Compound & Symmetry & Case & Functional & Volume [Å³/atom] & observed \\
\hline
hexagonal chromium disilicide & - & -3.6% uniaxial deformation along [0001] & PET-OMAD-S+D3(BJ) (machine-learned potential) & 11 & unstrained CrSi2 (P6422): volume = 12.02 Å³/atom (diffraction) \\
Co2NiCu3Sn6 & R-3 & - & r2SCAN & 18 & - \\
Cd3PCl3 & Pm, no. 6 & - & WC & 28 & Cd3PCl3 (P-3m1): volume = 25.71 Å³/atom (diffraction) \\
GaBP2 & P-4m2 & -0.8% uniaxial strain along [100] & LDA & 15 & - \\
CaZnSe2 & R-3m, no. 166 & - & WC & 22 & - \\
Zn3Al3SbAs2Se3 & Cm, no. 8 & - & PET-MAD-S 1.6 (machine-learned potential) & 24 & - \\
Rb2NaInF6 & Fm-3m, no. 225 & - & r2SCAN & 16 & - \\
rubidium iodide (RbI) & F-43m, no. 216 & - & LDA & 63 & RbI (Fm-3m): volume = 49.21 Å³/atom (diffraction) \\
Co3Pt3Ni2 & Fmmm, no. 69 & - & HSEsol & 13 & - \\
LaSc2Si3 & P4/mmm, no. 123 & - & r2SCAN & 20 & - \\
ordered Ga0.5Al0.5N & R3m, no. 160 & ε_biax = +2% in the (0001) plane & PBEsol & 11 & - \\
B6P2AsSb3 & P3m1, no. 156 & ε_biax = -2.4% in the (10-10) plane & LDA & 14 & - \\
CuCNS & P63mc & -0.5% biaxial strain in the (10-10) plane & MACE-MPA-0 (machine-learned potential) & 18 & unstrained CuCNS (Pbca): volume = 16.53 Å³/atom (diffraction) \\
rock-salt YN & Fm-3m & +0.5% biaxial strain in the (001) plane & PET-OMAD-S (machine-learned potential) & 14 & unstrained YN (Fm-3m): volume = 14.65 Å³/atom (diffraction) \\
Cu2CdSiSeTe3 & Cm & -2% uniaxial strain along [100] & r2SCAN+SOC & 26 & - \\
CuAu-I-type MnPd & - & -0.75% uniaxial deformation along [110] & HSE06 & 16 & unstrained MnPd (P4/mmm): volume = 14.84 Å³/atom (diffraction) \\